DFT results

In experiments on unstrained AuIn2 (Fm-3m), the volume is 22.91 Å³/atom (diffraction). Calculations on AuIn₂ (Fm3̄m) (+3% equibiaxial strain in (110)) with LDA yield a volume of 23.3 Å³/atom.
With PBEsol, we obtain for TiPd₂ (I4/mmm) a volume of 14.9 Å³/atom.
Calculations on Na₂SrMnP₂O₈ (P3̄m1) with PBEsol yield a magnetic moment of 0.36 μB/atom.
With HSE03, we obtain for L10 CoPt (P4/mmm) (-0.75% biaxial strain in the (001) plane) a mean in-plane stress, positive in tension of -0.952 GPa.
With r²SCAN, we obtain for Hf2IrGa3 (R-3m) a lattice constant a of 5.187 Å, a lattice constant c of 12.64 Å, a density of 12.82 g/cm³ and a mean distance to the nearest neighbour of 2.719 Å.
With AK13, we obtain for Mg4ZnS5 (R3m) (+0.75% uniaxial strain along [11-20]) a hole mass (harmonic mean over directions) of 0.859 m_e.
With r²SCAN, we obtain for TiCo₂Al₂ (R3m) (under uniaxial strain of -3% in the [0001] direction) a computed band gap of 0.00 eV.
With r2SCAN-L, we obtain for LaPd4Ga (Cmmm) a density of states within about 0.2 eV of the Fermi level of 0.328 states/eV per atom.
With HSE06, we obtain for Pb₂BiInS₅ (Cmc2₁) a density of 6.464 g/cm³, a mean distance to the nearest neighbour of 2.607 Å, a lattice constant a of 4.046 Å, a lattice constant b of 18.49 Å, a lattice constant c of 12.34 Å and a mean distance from the Pb site to its 8 nearest neighbours of 3.208 Å.
Calculations on CsNaCd₂P₂ (P4mm) (fixed CsNaMg₂P₂ cell) with HSE06 yield a computed smallest direct gap of 0.982 eV.
Calculations on FeMnCo2Pt8 (P-31m) (on the lattice of FeMnCo2Ni8) with HSE06 yield a density of states within about 0.4 eV of the Fermi level of 0.428 states/eV per atom, a spin polarisation near the Fermi level of -4.12 % and a largest spin moment on one atom of 3.578 μB.
Calculations on AlGa4NAs4 (R3m) with rMS-RPBEl (remark: doubtful: it includes the strain energy of another functional's geometry) yield a formation energy of -0.23 eV/atom.
With AM05, we obtain for MgMo5S8 (F-43m) a formation energy of -0.57 eV/atom.
With HSE06, we obtain for Pb3Te2Br2 (C2/m) an onset of strong absorption (10 per μm) of 2.198 eV, a reflectance at 589 nm of 37.31 %, a refractive index at 589 nm of 4.122, an extinction coefficient at 589 nm of 0.260, a refractive index at 193 nm of 0.864 and an extinction coefficient at 193 nm of 1.340.
With r²SCAN, we obtain for Y3Cu2Pd2Ga4 (Cm) a density of states within about 0.4 eV of the Fermi level of 0.559 states/eV per atom.
Calculations on BaVO₃ (Pm3̄m) (under uniaxial strain of -3% in the [111] direction) with MACE-MPA-0 (machine-learned potential) yield a volume of 12.7 Å³/atom.
With PBEsol, we obtain for Mg₄ZnSeTe₄ (I4̄m2) a hole mass (harmonic mean over directions) of 0.414 m_e, a shear modulus (Hill average) of 13.83 GPa, a Young's modulus (Hill average) of 37.28 GPa, an elastic constant C11 of 64.49 GPa and an elastic constant C12 of 23.26 GPa.
Calculations on GaSiP (R3m) with HSEsol yield a volume of 19.9 Å³/atom.
With LDA, we obtain for AgAlS₂ (silver aluminium sulfide) (Ama2) (remark: doubtful: it includes the strain energy of another functional's geometry) an energy relative to the I-42d order of 99.29 meV/atom.
With HSE06, we obtain for ZrNb₂Pt (Ama2) (under 6 GPa) a computed band gap of 0.00 eV.
Calculations on MgPb3Se2Te2 (R3m) (-3% biaxial strain in the (10-10) plane, other dimensions held) with PET-OMat-S (machine-learned potential) yield an energy relative to the unstrained cell of 17.66 meV/atom and a mean in-plane stress, positive in tension of -3.375 GPa.
With rev-vdW-DF2, we obtain for MnFe (P-3m1) a density of states within about 0.2 eV of the Fermi level of 1.122 states/eV per atom.
Calculations on C2I4O2Pt2 (C2/c) (at 4 GPa) with r2SCAN+D3(BJ) yield a volume of 23.5 Å³/atom.
With PBEsol, we obtain for Ge₂ZrSnO₆ (P4/mmm) a lowest optical phonon at the zone centre (negative if imaginary) of -235.2 cm⁻¹, an onset of strong absorption (10 per μm) of 2.663 eV, a reflectance at 589 nm of 29.23 %, a refractive index at 589 nm of 3.349, an extinction coefficient at 589 nm of 0.118 and a refractive index at 193 nm of 1.561.